| Compound | Space group | Case | Functional | Remark | Cell volume per atom [Å³ per atom] | observed |
|---|---|---|---|---|---|---|
| γ-trititanium pentaoxide | - | - | GFN1-xTB (tight binding) | - | 9.5 | volume 10.68 Å³/atom (300 K, diffraction) |
| Co₂TaSi₂ | I4/mmm | ε_biax = +2.4% in the (100) plane | r2SCAN | - | 12.8 | - |
| Ti2TaNb5 | P42/mmc | - | PBEsol | - | 17.2 | - |
| C₄H₁₆B₅NO₁₁ | P1 | ε_biax = +0.75% in the (001) plane | rVV10 | doubtful: the cell isn't fully relaxed | 9.4 | unstrained C4H16B5NO11 (P1): volume 9.50 Å³/atom (120 K, diffraction) |